DFT results

GaInO2 in Ima2; r²SCAN; mean atomic volume: 15 Å³ per atom
Ga2Au3Y in C2/m; r²SCAN; mean atomic volume: 19 Å³ per atom
FeSO4 in Pnma; r²SCAN+U; mean atomic volume: 12 Å³ per atom; vs expt.: volume 11.81 Å³/atom (293 K, diffraction)
GaAu3Na4 in I4/mcm; r²SCAN; mean atomic volume: 22 Å³ per atom
GaCo5 in P-62m; r²SCAN; mean atomic volume: 11 Å³ per atom
BiPbBa2O6 in C2/m; r²SCAN; mean atomic volume: 16 Å³ per atom
Ti2GaN in P63/mmc; r²SCAN; mean atomic volume: 13 Å³ per atom
SrCa5O6 in C2/m; r²SCAN; mean atomic volume: 14 Å³ per atom
scheelite-type Mo2NdNaO8; r²SCAN; mean atomic volume: 13 Å³ per atom
Ruddlesden–Popper Ti2Sr3O7 in I4/mmm; r²SCANh; mean atomic volume: 13 Å³ per atom; vs expt.: volume 12.92 Å³/atom (diffraction)
Zr6CoBi2 in P-62m; r²SCAN; mean atomic volume: 22 Å³ per atom
BaSr2OsO8 in P2/m; r²SCAN; mean atomic volume: 14 Å³ per atom
InZrIr2 in R-3m; r²SCAN; mean atomic volume: 17 Å³ per atom
Sn2Ho2O7 in Fd-3m; r²SCAN; mean atomic volume: 13 Å³ per atom
MgSnP2 in I-42d; HSE; mean atomic volume: 25 Å³ per atom
In5MgO8 in F-43m; r²SCAN; mean atomic volume: 14 Å³ per atom